Computed values

Crystal & Space group & Case & Theory & Remark & Result & experiment \\
\hline
Pt$_{5}$Rh$_{3}$ & I4/mmm & -0.5% biaxial strain in the (001) plane & GGA-PBEsol & - & unit-cell edge length a 5.445 Å; c lattice constant 7.768 Å; density 18.52 g/cc; mean distance to the closest neighbouring atom 2.722 Å; shortest bond length from Pt to its first coordination sphere 2.722 Å; maximum distance from Pt to its first-shell neighbors 2.734 Å & - \\
TiSO$_{5}$ & Pnma & - & GGA-PBE & - & unit-cell edge length a 11.20 Å; b-axis lattice constant 5.304 Å; c lattice constant 6.649 Å; density 2.689 g/cc; mean distance to the closest neighbouring atom 1.568 Å; shortest bond length from S to its first coordination sphere 1.467 Å & a = 10.953, b = 5.152, c = 6.426 Å (298 K, diffraction, on the paper's own axes); TiSO5 (phase not stated): density 2.96 g/cm³ \\
CrTiNbN3 & P3m1 & - & GGA-PBEsol & - & unit-cell edge length a 3.005 Å; c lattice constant 7.230 Å; density 6.898 g/cc; mean distance to the closest neighbouring atom 2.087 Å; shortest bond length from N to its first coordination sphere 2.054 Å; maximum distance from N to its first-shell neighbors 2.187 Å & - \\
CsAgF$_{3}$ perovskite & I4/mcm & - & GGA-PBE & - & unit-cell edge length a 6.583 Å; c lattice constant 8.748 Å; density 5.218 g/cc; mean distance to the closest neighbouring atom 2.331 Å; shortest bond length from Ag to its first coordination sphere 2.088 Å; maximum distance from Ag to its first-shell neighbors 2.187 Å & a = 6.489, c = 8.52 Å (diffraction) \\
FePtPdNi & Pmmm & -1.2% biaxial strain in the (001) plane & GGA-PBE & - & unit-cell edge length a 3.629 Å; b-axis lattice constant 3.797 Å; c lattice constant 3.920 Å; density 12.79 g/cc; mean distance to the closest neighbouring atom 2.626 Å; shortest bond length from Pd to its first coordination sphere 2.626 Å & - \\
MoSTe & P$\bar{3}$m1 & - & PBE+D3(BJ) & - & unit-cell edge length a 3.319 Å; c lattice constant 12.94 Å; density 6.880 g/cc; mean distance to the closest neighbouring atom 2.515 Å; shortest bond length from S to its first coordination sphere 2.419 Å; maximum distance from S to its first-shell neighbors 2.419 Å & - \\
CsAuBr₂Cl & Cm, no. 8 & at 2 gigapascals & GGA-PBEsol & - & unit-cell edge length a 10.42 Å; b-axis lattice constant 10.51 Å; c lattice constant 7.452 Å; density 5.975 g/cc; mean distance to the closest neighbouring atom 2.678 Å; shortest bond length from Cl to its first coordination sphere 2.345 Å & - \\
Ag7VO6 & R3 & - & PBE+U & - & unit-cell edge length a 6.606 Å; c lattice constant 17.49 Å & - \\
Mo$_{3}$Fe$_{3}$Sn$_{2}$ & Amm2 & +1.2% uniaxial strain along [001] & GGA-PBEsol & - & unit-cell edge length a 4.449 Å; b-axis lattice constant 5.488 Å; c lattice constant 9.984 Å; density 9.440 g/cc; mean distance to the closest neighbouring atom 2.592 Å; shortest bond length from Sn to its first coordination sphere 2.732 Å & - \\
CaV$_{2}$Si$_{2}$O$_{8}$ & P$\bar{3}$c1 & - & PBE+U & - & unit-cell edge length a 5.297 Å; c lattice constant 15.36 Å & - \\
Sr$_{2}$CoF$_{6}$ & Cmce & - & PBE+U & - & unit-cell edge length a 16.85 Å; b-axis lattice constant 5.779 Å; c lattice constant 5.775 Å & - \\
MnFe2Co & Cmmm & +4.5% biaxial strain in the (100) plane & GGA-PBEsol & - & unit-cell edge length a 2.642 Å; b-axis lattice constant 4.128 Å; c lattice constant 8.289 Å; density 8.289 g/cc; mean distance to the closest neighbouring atom 2.450 Å; shortest bond length from Fe to its first coordination sphere 2.450 Å & - \\
ordered W$_{1.5}$Mo$_{0.5}$Ru & Amm2 & at 16 GPa & GGA-PBEsol & - & unit-cell edge length a 3.806 Å; b-axis lattice constant 3.817 Å; c lattice constant 11.81 Å; density 16.44 g/cc; mean distance to the closest neighbouring atom 2.654 Å; shortest bond length from Ru to its first coordination sphere 2.656 Å & - \\
Co6Pd & C2/m & -2% biaxial strain in the (100) plane & GGA-PBEsol & - & unit-cell edge length a 8.064 Å; b-axis lattice constant 3.465 Å; c lattice constant 5.480 Å; density 10.05 g/cc; mean distance to the closest neighbouring atom 2.396 Å; shortest bond length from Pd to its first coordination sphere 2.508 Å & - \\
bct indium metal & - & - & GGA-PBEsol & doubtful & unit-cell edge length a 3.728 Å; c lattice constant 3.674 Å & a = 3.253 Å (tetragonal) \\
AuGaTe$_{2}$ & R$\bar{3}$m & at 1 GPa & GGA-PBE & - & unit-cell edge length a 4.129 Å; c lattice constant 19.92 Å; density 8.822 g/cc; mean distance to the closest neighbouring atom 2.900 Å; shortest bond length from Au to its first coordination sphere 2.898 Å; maximum distance from Au to its first-shell neighbors 2.898 Å & - \\
Mo4STe7 & Cm & - & rev-vdW-DF2 & - & unit-cell edge length a 28.59 Å; b-axis lattice constant 3.486 Å; c lattice constant 6.031 Å; density 7.396 g/cc; mean distance to the closest neighbouring atom 2.651 Å; conventional-cell β 102.1 ° & - \\
Ga$_{3}$B$_{3}$N$_{5}$As & Cm & - & GGA-PBEsol & - & unit-cell edge length a 13.07 Å; b-axis lattice constant 2.974 Å; c lattice constant 7.093 Å; density 4.796 g/cc; mean distance to the closest neighbouring atom 1.643 Å; conventional-cell β 103.9 ° & - \\
ScAlO3 & R3c & at 2.5 GPa & GGA-PBEsol & - & unit-cell edge length a 5.048 Å; density 4.146 g/cc; mean distance to the closest neighbouring atom 1.904 Å; average distance from the Sc site to its 6 nearest neighbors 2.117 Å & ScAlO3 (perovskite, Pnma) at ambient pressure: density 4.28 g/cm³ \\
W2MoSi6 & C2/m & +1.5% uniaxial strain along [100] & GGA-PBEsol & - & unit-cell edge length a 8.577 Å; b-axis lattice constant 3.190 Å; c lattice constant 9.610 Å; density 8.651 g/cc; mean distance to the closest neighbouring atom 2.602 Å; shortest bond length from Si to its first coordination sphere 2.597 Å & - \\
CdZnSnO$_{4}$ & Imma & -0.8% biaxial strain in the (010) plane & GGA-PBEsol & - & unit-cell edge length a 6.122 Å; b-axis lattice constant 6.457 Å; c lattice constant 8.997 Å; density 6.733 g/cc; mean distance to the closest neighbouring atom 2.047 Å; shortest bond length from O to its first coordination sphere 1.970 Å & - \\
Mo2S3Se & - & sheet & r²SCAN & - & unit-cell edge length a 3.217 Å; b-axis lattice constant 5.567 Å; mean distance to the closest neighbouring atom 2.424 Å; thickness between the outermost atoms 3.259 Å & - \\
potassium palladium(II) chloride & P4/mmm & +1.5% biaxial strain in the (001) plane & r²SCAN & - & unit-cell edge length a 7.168 Å; c lattice constant 4.042 Å; density 2.610 g/cc; mean distance to the closest neighbouring atom 2.586 Å; shortest bond length from Pd to its first coordination sphere 2.320 Å; maximum distance from Pd to its first-shell neighbors 2.320 Å & unstrained K2PdCl4 (P4/mmm): density 2.67 g/cm³ (flotation); unstrained K2PdCl4 (tetragonal, P4/mmm): a = 7.04, c = 4.1 Å \\
orthorhombic silicon(IV) selenide & Ibam & +0.75% biaxial strain in the (001) plane & r²SCAN+D3(BJ) & - & unit-cell edge length a 5.989 Å; b-axis lattice constant 9.744 Å; c lattice constant 5.837 Å; density 3.627 g/cc; mean distance to the closest neighbouring atom 2.281 Å; shortest bond length from Si to its first coordination sphere 2.281 Å & SiSe2 (Ibam): a = 6.003 Å (quoted from Pearson's Handbook, on the paper's own axes); unstrained SiSe2 (Ibam): density 3.65 g/cm³ \\
corundum-type Mg$_{4}$Ta$_{2}$O$_{9}$ & P$\bar{3}$c1 & -1.5% biaxial strain in the (11-20) plane & r²SCAN & - & unit-cell edge length a 5.107 Å; c lattice constant 13.82 Å; density 6.337 g/cc; mean distance to the closest neighbouring atom 1.954 Å; shortest bond length from Ta to its first coordination sphere 1.897 Å; maximum distance from Ta to its first-shell neighbors 2.116 Å & unstrained Mg4Ta2O9 (P-3c1): a = 5.163, c = 14.035 Å (single crystal, single-crystal X-ray diffraction) \\
V$_{2}$RhMoO$_{8}$ & C2/m & - & PBE+U & - & unit-cell edge length a 9.464 Å; b-axis lattice constant 8.823 Å; c lattice constant 7.905 Å; conventional-cell β 115.3 ° & - \\
Hf2Rh & I4/mcm & - & r²SCAN & - & unit-cell edge length a 6.401 Å; c lattice constant 5.663 Å; density 13.17 g/cc; mean distance to the closest neighbouring atom 2.762 Å; shortest bond length from Rh to its first coordination sphere 2.762 Å; maximum distance from Rh to its first-shell neighbors 2.831 Å & - \\
copper silver sulfide & Cmcm & -1.2% uniaxial strain along [100] & r²SCAN & - & unit-cell edge length a 3.890 Å; b-axis lattice constant 6.813 Å; c lattice constant 8.297 Å; density 6.147 g/cc; mean distance to the closest neighbouring atom 2.316 Å; shortest bond length from Cu to its first coordination sphere 2.254 Å & AgCuS (Cmcm): a = 4.06, b = 6.66, c = 7.99 Å (diffraction, on the paper's own axes); unstrained AgCuS (stromeyerite, Cmcm): density 6.26 g/cm³ (from X-ray cell) \\
HfZr3O8 & Pmm2 & -2% biaxial strain in the (100) plane & GGA-PBEsol & - & unit-cell edge length a 3.637 Å; b-axis lattice constant 7.012 Å; c lattice constant 5.061 Å; density 7.465 g/cc; mean distance to the closest neighbouring atom 2.071 Å; shortest bond length from Zr to its first coordination sphere 2.061 Å & - \\
manganese diboride & P6/mmm & -1.6% biaxial strain in the (0001) plane & GGA-PBEsol & - & unit-cell edge length a 2.940 Å; c lattice constant 2.925 Å; density 5.805 g/cc; mean distance to the closest neighbouring atom 1.879 Å; shortest bond length from Mn to its first coordination sphere 2.241 Å; maximum distance from Mn to its first-shell neighbors 2.241 Å & unstrained MnB2 (P6/mmm): a = 3.009, c = 3.039 Å; unstrained MnB2 (hexagonal, P6/mmm): density 5.3 g/cm³ (298 K) \\
In3Ga2P5 & R3m & -4.5% biaxial strain in the (0001) plane & GGA-PBEsol & - & unit-cell edge length a 3.849 Å; c lattice constant 50.85 Å; density 4.876 g/cc; mean distance to the closest neighbouring atom 2.389 Å; shortest bond length from In to its first coordination sphere 2.456 Å; maximum distance from In to its first-shell neighbors 2.529 Å & - \\
FeCoB & Ima2 & - & GGA-PBEsol & - & unit-cell edge length a 4.149 Å; b-axis lattice constant 4.975 Å; c lattice constant 4.968 Å; density 8.134 g/cc; mean distance to the closest neighbouring atom 2.104 Å; shortest bond length from Fe to its first coordination sphere 2.128 Å & - \\